First-principles data

compound; space group; theory; atomic volume [Å3/atom]; measured
RbCaI₃; Pnma, no. 62; DFT-PBE; 44.1; -
GdFe4Be2Al6; Immm; DFT-r2SCAN; 13.8; -
RbSbAsF₇; P2₁, no. 4; r2SCAN+D3; 17.8; -
Li₃Mn₂BeP₃; Cm, no. 8; r2SCAN+rVV10; 15.6; -
LiCrVF6; P-31c; r2SCAN+rVV10; 10.4; -
Tl5AsS4; Cm; DFT-PBEsol; 28.4; -
FeCoPt; I4mm, no. 107; DFT-r2SCAN; 12.9; -
ScPtCd; Cmcm, no. 63; DFT-r2SCAN; 18.9; -
ThRhGe; Pnma; DFT-PBEsol; 19.7; -
Ti2N2ICl; P2/c; r2SCAN+rVV10; 19.6; -
orthorhombic perovskite GdCoO₃; -; DFT-r2SCAN; 10.5; -
CoNiSi; P6̄2m, no. 189; DFT-PBE; 10.8; -
CuMn₂O₄; R3̄m, no. 166; DFT-r2SCAN; 10.2; CuMn2O4 (Fd-3m): volume = 10.25 Å³/atom (diffraction)
HfWIr₂Si₂; Pmn2₁, no. 31; DFT-r2SCAN; 14.8; -
Cs2MnF6; Fm-3m; DFT-PBE; 21.4; -
Be(CN)₂; P4̄3m, no. 215; DFT-r2SCAN; 15.2; -
LiFeSn; P4/nmm, no. 129; DFT-PBEsol; 16.3; -
Ti₃O₄; I4/mmm, no. 139; DFT-PBE; 10.1; -
Y₂Cu₂O₅; C2/c, no. 15; DFT-r2SCAN; 13.7; Y2Cu2O5 (Pna21): volume = 13.07 Å³/atom (diffraction)
SrBe₂Ge₂O₇; Pmn2₁, no. 31; DFT-r2SCAN; 11.4; -
RhHgPb; P4/mbm, no. 127; r2SCAN+rVV10; 21.2; -
LaRh₃B₂; P6/mmm, no. 191; DFT-r2SCAN; 13.6; volume = 13.63 Å³/atom (diffraction)
La3SbO3; C2/m; r2SCAN+rVV10; 21.9; volume = 22.02 Å³/atom (293 K, diffraction)
Lu₃InN₄; Pm3̄m, no. 221; DFT-r2SCAN; 13.2; -
CaMn₃O₆; R3, no. 146; DFT-r2SCAN; 10.7; CaMn3O6 (P21/c): volume = 10.85 Å³/atom (diffraction)
Ni₃PtB; Pm3̄m, no. 221; DFT-r2SCAN; 11.0; -
LiReF₅; P1̄, no. 2; DFT-r2SCAN; 11.8; -
Ba₂Pd₃O₄Cl₂; I4/mmm, no. 139; DFT-HSE06; 21.0; -
Li₂BiInF₆; C222₁, no. 20; DFT-r2SCAN; 14.5; -
TiRuO₄; I4₁/a, no. 88; r2SCAN+U; 10.6; -
Li₅NCl₂; Immm, no. 71; DFT-r2SCAN; 15.3; -
LiCa₂AlGe₂; Pmc2₁, no. 26; DFT-r2SCAN; 21.2; -